| crystal | space group | observed | functional | remark | result |
|---|---|---|---|---|---|
| Li3AlF6 (lithium hexafluoroaluminate) | R-3 | Li3AlF6 (Pna21): refractive index = 1.3714 | r²SCAN, of the electrons alone, at long wavelengths | - | index of refraction (n) 1.387; birefringence Δn 0.016 |
| SbF3 (antimony trifluoride) | Ama2 | - | the Bethe-Salpeter equation (on r²SCAN's bands) | - | S1 exciton binding energy (BSE) 1.443 eV; splitting between the lowest singlet and the lowest bright exciton 0.000 meV; first bright exciton's total oscillator strength 8.82 per nm³; lowest bright exciton oscillator strength for optimally polarised light 26.5 per nm³; exciton singlet–triplet splitting 1127.7 meV |
| YAlSi | Cmcm | - | PBEsol | - | resistivity ρ at 300 K 16.8 uOhm cm |
| Sc3Tc | Fm-3m | - | r2SCAN | - | net magnetic moment μ 0.00 μ_B/atom |
| CsAlBr4 (cesium tetrabromoaluminate) | Pnma | - | r²SCAN+rVV10 | - | formation enthalpy -1.63 eV/atom |
| B2 C1 Sc1 Zr1 | R3m | - | r2SCAN | - | formation enthalpy -0.85 eV/atom |
| Ga2 Sb2 Te5 | P3m1 | - | r²SCAN, of the electrons alone, at long wavelengths | - | birefringence Δn 1.436; index of refraction (n) 4.490 |
| Br1 In1 Te1 | Pnnm | - | r²SCAN+rVV10 | - | net magnetic moment μ 0.00 μ_B/atom |
| Ca3 P1 Sb1 | Pnma | - | HSE06 | - | average volume per atom 30.8 Å³ per atom |
| As2 Hg1 | P-3m1 | - | r²SCAN+D4 | - | average volume per atom 27.4 Å³ per atom |
| Au1 Cs1 H2 | I4/mcm | - | r²SCAN+rVV10 | - | formation enthalpy -0.32 eV/atom |
| foordite (tin niobate) | - | volume = 12.87 Å³/atom (diffraction) | r²SCAN+rVV10 | - | average volume per atom 12.8 Å³ per atom |
| C2 Te1 Th3 | P-3m1 | - | PBEsol | - | net magnetic moment μ 0.00 μ_B/atom |
| K1 S6 Ta3 | P-62m | - | vdW-DF3-opt2 | - | net magnetic moment μ 0.00 μ_B/atom |
| F4 K1 Sb1 | P4/nmm | - | r²SCAN+rVV10 | - | formation enthalpy -2.47 eV/atom |
| Bi1 Cl4 Li1 | P-1 | - | r²SCAN+rVV10 | - | formation enthalpy -1.49 eV/atom |
| CsCl-type LuPd | Pm-3m | - | linear response in PBEsol | - | electron-phonon coupling parameter λel-ph 0.29 |
| Ru1 Sn1 Ti1 | F-43m | - | PBE | - | net magnetic moment μ 0.00 μ_B/atom |
| SrCd | Pm-3m | - | anisotropic Eliashberg theory in PBEsol | - | anisotropic Eliashberg Tc 0.0 K |
| YNiAl | P-62m | - | r2SCAN | - | average C_abs/V of a small sphere in water (λ = 700–1350 nm) 7.0 μm² per μm³; average C_abs/V of a small sphere in water (λ = 400–700 nm) 15.4 μm² per μm³ |
| AlPO4 | Cmmm | AlPO4 (phase not stated): optical gap = 8.1 eV | HSE06 | - | calculated electronic band gap 5.45 eV |
| clinopyroxene CaZnGe2O6 | C2/c | - | r²SCAN with independent particles and HSE06's gap, where absorption reaches 1 per μm | by direct transitions alone, 0.51 eV above the indirect gap | photon energy at which the absorption coefficient reaches 1 μm⁻¹ 5.02 eV |
| rock-salt cadmium telluride | - | CdTe (F-43m): volume = 34.01 Å³/atom (diffraction) | rev-vdW-DF2 | - | average volume per atom 28.0 Å³ per atom |
| α-molybdenum trioxide | Pnma | - | r²SCAN+D4 | - | electron density-of-states effective mass 2.62 mₑ; smallest splitting between the lowest and next conduction bands near the conduction band minimum 0.00 eV; m*e along the lightest axis 0.61 mₑ; vertical energy gap from the conduction band edge to the next band up 0.01 eV; valence-band DOS effective mass 3.84 mₑ; minimum splitting between the top two valence bands near the VBM 0.00 eV |